Simulation summary

At the hybrid DFT (HSE06) level, AlInSc2N4 (C2/m, no. 12) (uniaxial strain ∥ [100]: -1.6%) shows a calculated lowest direct bandgap of 3.055 eV.

According to TM, ordered Ge0.5Si2.5C (P3m1, no. 156) has an average volume per atom of 14.5 Å3/atom.

According to PET-OMat-S (machine-learned potential), ordered Al0.5Ga0.5Sb (P-4m2, no. 115) has a directionally averaged lattice thermal conductivity κL at 300 K of 32.17 W m-1 K-1, a lattice thermal conductivity κ⊥ (normal to c) at 300 K of 32.82 W m-1 K-1, a lattice thermal conductivity κL along c at 300 K of 30.88 W m-1 K-1 and a directionally averaged lattice thermal conductivity at 300 K without isotope scattering of 32.73 W m-1 K-1.

According to DFT (r2SCAN), Ti2WC3 (Amm2, no. 38) has a calculated density of 8.200 g/cc, a mean nearest-neighbor separation of 2.182 Å, a lattice parameter along the a axis of 2.761 Å, a b of 2.965 Å, a lattice constant c of 15.62 Å and an average Ti-site bond length (6 nearest neighbors) of 2.220 Å.

According to DFT (r2SCAN), Cd3Zn5S5Se3 (P3m1) (remark: without LO-TO splitting) has a highest Γ-point phonon frequency of 335 1/cm.

According to HSE12s, Hg4Sn3PbS4 (P3m1) (remark: doubtful: it relaxed to a cell whose proportions differ from the given one's by over 8%) has an average volume per atom of 28.6 Å3/atom.

According to MACE-MPA-0 (machine-learned potential), Ni3La2Ge (P-6m2, no. 187) (+1% isotropic strain within the (0001) plane) (remark: without LO-TO splitting) has a highest Γ-point phonon frequency of 199 1/cm.

At the r²SCAN-L level, Zr2Ru3Sn (P-3m1) (remark: doubtful: it includes the strain energy of another functional's geometry) shows an E_form of -0.63 eV/atom.

At the DFT (PBEsol) level, B4P2AsSb (P-4m2) (-4.5% uniaxial strain along [001], other dimensions held) shows an elastic strain energy of 24.81 meV atom⁻¹ and a uniaxial tensile stress (negative in compression) of -13.19 GPa.

At the hybrid DFT (HSE06) level, In2Al2N3As (Cmm2) (at 3 GPa) shows an average volume per atom of 15.0 Å3/atom.

At the r²SCAN+SOC level, ordered PbGe0.25Sn0.75 (Cmm2, no. 35) shows a DOS within ~0.2 eV of EF of 0.143 states/eV per atom.

At the DFT (PBEsol) level, Pd2PtSi2 (P4/mbm, no. 127) shows a B0 of 200 GPa.

At the DFT (r2SCAN) level, Al6Si5 (R-3c, no. 167) shows a lattice parameter along the a axis of 11.30 Å, a lattice constant c of 11.49 Å, a calculated density of 2.371 g/cc and a mean nearest-neighbor separation of 2.465 Å.

At the DFT (LDA) level, AgNa2K3Te3 (Amm2, no. 38) (remark: doubtful: it includes the strain energy of another functional's geometry) shows an E_form of -0.84 eV/atom.

According to DFT (r2SCAN), wurtzite-kesterite ZnAg2SiS4 has a lowest optical-branch frequency at the BZ center (negative for an imaginary mode) of 34.10 1/cm, an ε∞ (isotropic average) of 5.806 and a n_avg (long-wavelength limit, mean over directions) of 2.410.

According to hybrid DFT (HSE06), ordered Hf0.5Zr0.5Au (Pmmm, no. 47) has an average volume per atom of 19.4 Å3/atom.

At the DFT (PBEsol) level, NbW3Ti2C3 (P3m1) (on the lattice of NbW3Mo2C3) shows a bulk resistivity at room temperature of 32.3 μΩ·cm.

According to hybrid DFT (HSE06), PbMgLi2Se3S (P1, no. 1) has a calculated bandgap of 2.02 eV.

At the r²SCAN+D4+SOC level, GaNaFr2F6 (Fm-3m, no. 225) shows an E_form of -3.04 eV/atom.

At the DFT (r2SCAN) level, IrRbTe2 (P63/mmc, no. 194) shows a static k value of 12.5.

According to DFT (r2SCAN), VSe (P63/mmc) (-1.6% biaxial strain in the (0001) plane) (remark: not the ground state) has an average volume per atom of 18.9 Å3/atom. Experiment gives unstrained VSe (P63/mmc) a volume of 16.59 Å³/atom (diffraction).

At the DFT (PBEsol) level, BaSe (R3m, no. 160) (remark: doubtful: two programs disagree under PBEsol) shows a calculated bandgap of 1.90 eV. In the lab, BaSe (Fm-3m) shows a band gap of 3.58 eV.

According to SCAN+rVV10, Ti2CN4 (P-3m1, no. 164) has a calculated lowest direct bandgap of 1.694 eV.

According to DFT (r2SCAN), GaZn2Zr (P4/mmm, no. 123) has a DOS within ~0.2 eV of EF of 0.287 states/eV per atom, an average Fermi velocity of 6.928 10⁵ m/s, a direction-averaged Drude plasma frequency of 5.015 eV, an ωp (basal plane) of 5.213 eV, a c-axis unscreened plasma energy of 4.594 eV and a direction-averaged ρλ of 15.64 10⁻¹⁶ Ω m².

According to hybrid DFT (HSE06), Bi2SiO5 (Cmc21, no. 36) ([001], [010] shear strain component = +1.2%) has a calculated bandgap of 4.02 eV.

At the DFT (r2SCAN) level, InBiS3 (P21/m, no. 11) (+1.6% isotropic strain within the (010) plane) shows an average volume per atom of 26.5 Å3/atom.

According to HSE06+D3(BJ), Hg2MgCl6 (C2/m, no. 12) has an average volume per atom of 24.1 Å3/atom.

At the HSE06+BSE level, AlGaIn2O6 (P-6m2, no. 187) (at p = 20 GPa) shows a 589 nm refractive index with excitonic contributions included of 1.917.

According to hybrid DFT (HSE06), InAlP2 (R3m) has a calculated lowest direct bandgap of 2.270 eV. As measured, In0.5Al0.5P (zincblende random alloy, F-43m) has a smallest direct gap of 2.6 eV (film, low-temperature optical absorption).

At the OFR2 level, Ca2O2BrCl2 (C2/m, no. 12) shows an average volume per atom of 20.7 Å3/atom.

According to PET-OMat-S (machine-learned potential), Sn2YAl (I4/mmm, no. 139) (keeping the MgYSn2 lattice) (remark: without LO-TO splitting) has a highest Γ-point phonon frequency of 186 1/cm.

At the DFT (PBEsol) level, MgB2GeO6 (R-3) shows a Debye temperature from elastic constants of 795.2 K.